Calculated properties

With PBE0@PBE, we obtain for HfSSe (P3m1) a theoretical band gap of 2.00 eV.
With PBEsol, we obtain for CsCrCl3 (C2/m) (remark: not the ground state; doubtful: the gap is so narrow that the bands may be crossed or inverted) a theoretical band gap of 0.12 eV.
With PBEsol, we obtain for the B$_3$Al$_2$As$_5$ (100) surface (C2) (slab thickness = 12.4 Å) a theoretical band gap of 0.84 eV.
Calculations on the CoCu$_2$ (001) surface (I4/mmm) (slab thickness = 11.0 Å) with PBE yield a theoretical band gap of 0.00 eV.
Calculations on a two-dimensional crystal of indium monoselenide (InSe) (R3m) (layer number N = 1) with LDA (VWN) yield a theoretical band gap of 1.52 eV. In experiments on InSe (gamma, layered, R3m), the optical gap is 1.69 eV (few layers, 3 layers, 300 K, photoluminescence).
With PBEsol, we obtain for the MgZnTe$_2$ (11$\bar{2}$0) surface (R3m) (slab thickness = 8.8 Å) a theoretical band gap of 2.11 eV.
Calculations on zinc-blende SiGe with WC yield a theoretical band gap of 0.47 eV. Experiment gives Si0.5Ge0.5 (alloy, amorphous) an optical gap of 1.45 eV (film, hydrogenated a-Si,Ge:H, about 50 at.% Ge, glow discharge, Tauc plot).
Calculations on the pyrite-type zinc diselenide (110) surface (slab thickness = 9.0 Å) with HSE06@PBE yield a theoretical band gap of 1.72 eV.
Calculations on the SnPb$_2$SeTe$_2$ (11$\bar{2}$0) surface (P$\bar{3}$m1) (slab thickness = 8.9 Å) with PBEsol yield a theoretical band gap of 0.64 eV.
With PBE, we obtain for the HfNb$_2$VC$_4$ (11$\bar{2}$0) surface (R3m) (slab thickness = 4.7 Å) a theoretical band gap of 0.00 eV.
Calculations on boron nitride (BN) (P$\bar{6}$m2) with PBEsol yield a theoretical band gap of 4.23 eV. In experiments on BN (P-6m2), the optical gap is 6.04 eV (deep-UV cryogenic micro-photoluminescence of the exciton).
Calculations on the Sr$_2$FeH$_6$ (111) surface (Fm$\bar{3}$m) (slab thickness = 4.3 Å) with TPSS (remark: doubtful) yield a theoretical band gap of 1.36 eV.